Task: estimate the G0W0 from r²SCAN result for δ-K3AlF6 (start: r²SCAN).
Answer: minimum direct band gap E_g (G0W0 on r2SCAN) 11.52 eV and energy of the minimum direct gap above E_g in r²SCAN-based G₀W₀ 0.00 eV

Task: estimate the G0W0 from r²SCAN result for RbLuSe2 [#166].
Answer: minimum direct band gap E_g (G0W0 on r2SCAN) 4.34 eV and energy of the minimum direct gap above E_g in r²SCAN-based G₀W₀ 0.79 eV

Q: What does G0W0 from r²SCAN give for magnesite (MgCO3) [#167] (start: r²SCAN)?
A: The minimum direct band gap E_g (G0W0 on r2SCAN) is 9.59 eV and the energy of the minimum direct gap above E_g in r²SCAN-based G₀W₀ is 0.45 eV.

Task: estimate the G0W0 from r²SCAN result for MgAlF5 [#71] (start: r²SCAN).
Answer: minimum direct band gap E_g (G0W0 on r2SCAN) 12.29 eV and energy of the minimum direct gap above E_g in r²SCAN-based G₀W₀ 0.00 eV

Q: What does G0W0 from r²SCAN give for ZnBe3ReN5 [Cc]?
A: The minimum direct band gap E_g (G0W0 on r2SCAN) is 2.35 eV and the energy of the minimum direct gap above E_g in r²SCAN-based G₀W₀ is 0.07 eV.

Task: estimate the G0W0 from r²SCAN result for RbCaCl3 [R-3c].
Answer: minimum direct band gap E_g (G0W0 on r2SCAN) 8.64 eV and energy of the minimum direct gap above E_g in r²SCAN-based G₀W₀ 0.02 eV

Q: What does G0W0 from r²SCAN give for cubic K2PtBr6 (start: r²SCAN)?
A: The minimum direct band gap E_g (G0W0 on r2SCAN) is 3.07 eV and the energy of the minimum direct gap above E_g in r²SCAN-based G₀W₀ is 0.02 eV.

Q: What does G0W0 from r²SCAN give for CaH(NH2) [Pnma]?
A: The minimum direct band gap E_g (G0W0 on r2SCAN) is 6.65 eV and the energy of the minimum direct gap above E_g in r²SCAN-based G₀W₀ is 0.26 eV.

Q: What does G0W0 from r²SCAN give for LiBF4 [#63] (start: r²SCAN)?
A: The minimum direct band gap E_g (G0W0 on r2SCAN) is 14.64 eV and the energy of the minimum direct gap above E_g in r²SCAN-based G₀W₀ is 0.08 eV.

Experiment gives TiO2 (anatase, I41/amd) a smallest direct gap of 3.5 eV.
Q: What does G0W0 from r²SCAN give for TiO2 [#60] (start: r²SCAN)?
A: The minimum direct band gap E_g (G0W0 on r2SCAN) is 3.84 eV and the energy of the minimum direct gap above E_g in r²SCAN-based G₀W₀ is 0.00 eV.

Q: What does G0W0 from r²SCAN give for SrSO4·H2O [#145] (start: r²SCAN)?
A: The minimum direct band gap E_g (G0W0 on r2SCAN) is 9.45 eV and the energy of the minimum direct gap above E_g in r²SCAN-based G₀W₀ is 0.00 eV.

Task: estimate the G0W0 from r²SCAN result for Na2TiS3 [#12] (start: r²SCAN).
Answer: minimum direct band gap E_g (G0W0 on r2SCAN) 2.42 eV and energy of the minimum direct gap above E_g in r²SCAN-based G₀W₀ 0.22 eV

Q: What does G0W0 from r²SCAN give for Lu4O5S [#164]?
A: The minimum direct band gap E_g (G0W0 on r2SCAN) is 4.98 eV and the energy of the minimum direct gap above E_g in r²SCAN-based G₀W₀ is 0.00 eV.

Q: What does G0W0 from r²SCAN give for Li7N2Br [Cmmm] (start: r²SCAN)?
A: The minimum direct band gap E_g (G0W0 on r2SCAN) is 3.39 eV and the energy of the minimum direct gap above E_g in r²SCAN-based G₀W₀ is 0.22 eV.

Experimentally, Ba2MgMoO6 (Fm-3m) has a band gap of 2.7 eV (powder, diffuse reflectance).
Q: What does G0W0 from r²SCAN give for Ba2MgMoO6 [P-3m1] (start: r²SCAN)?
A: The minimum direct band gap E_g (G0W0 on r2SCAN) is 3.98 eV and the energy of the minimum direct gap above E_g in r²SCAN-based G₀W₀ is 0.01 eV.

Task: estimate the G0W0 from r²SCAN result for Cs2RbBr3 [#123] (start: r²SCAN).
Answer: minimum direct band gap E_g (G0W0 on r2SCAN) 7.28 eV and energy of the minimum direct gap above E_g in r²SCAN-based G₀W₀ 0.03 eV

Q: What does G0W0 from r²SCAN give for LiSiBO4 [#146] (start: r²SCAN)?
A: The minimum direct band gap E_g (G0W0 on r2SCAN) is 9.93 eV and the energy of the minimum direct gap above E_g in r²SCAN-based G₀W₀ is 0.14 eV.

Task: estimate the G0W0 from r²SCAN result for Ne2MoS2 [#156].
Answer: minimum direct band gap E_g (G0W0 on r2SCAN) 2.40 eV and energy of the minimum direct gap above E_g in r²SCAN-based G₀W₀ 0.00 eV

Task: estimate the G0W0 from r²SCAN result for Th4N4Se3 [#38].
Answer: minimum direct band gap E_g (G0W0 on r2SCAN) 2.42 eV and energy of the minimum direct gap above E_g in r²SCAN-based G₀W₀ 0.26 eV

Experiment gives CsInCl3 (charge-ordered distorted double perovskite, I4/m) an optical gap of 3.0 eV (300 K, optical absorbance).
Task: estimate the G0W0 from r²SCAN result for CsInCl3 [#225] (start: r²SCAN).
Answer: minimum direct band gap E_g (G0W0 on r2SCAN) 3.75 eV and energy of the minimum direct gap above E_g in r²SCAN-based G₀W₀ 0.68 eV

Q: What does G0W0 from r²SCAN give for NbTeSeBr2 [#12] (start: r²SCAN)?
A: The minimum direct band gap E_g (G0W0 on r2SCAN) is 1.62 eV and the energy of the minimum direct gap above E_g in r²SCAN-based G₀W₀ is 0.26 eV.

Task: estimate the G0W0 from r²SCAN result for SiBO3F [#146] (start: r²SCAN).
Answer: minimum direct band gap E_g (G0W0 on r2SCAN) 11.15 eV and energy of the minimum direct gap above E_g in r²SCAN-based G₀W₀ 0.04 eV

Q: What does G0W0 from r²SCAN give for Rb2Al2H3 [C2/m] (start: r²SCAN)?
A: The minimum direct band gap E_g (G0W0 on r2SCAN) is 1.36 eV and the energy of the minimum direct gap above E_g in r²SCAN-based G₀W₀ is 0.02 eV.

In experiments on MgSe (F-43m), the band gap is 4.0 eV (zincblende).
Task: estimate the G0W0 from r²SCAN result for zinc-blende MgSe [F-43m] (start: r²SCAN).
Answer: minimum direct band gap E_g (G0W0 on r2SCAN) 4.65 eV and energy of the minimum direct gap above E_g in r²SCAN-based G₀W₀ 0.00 eV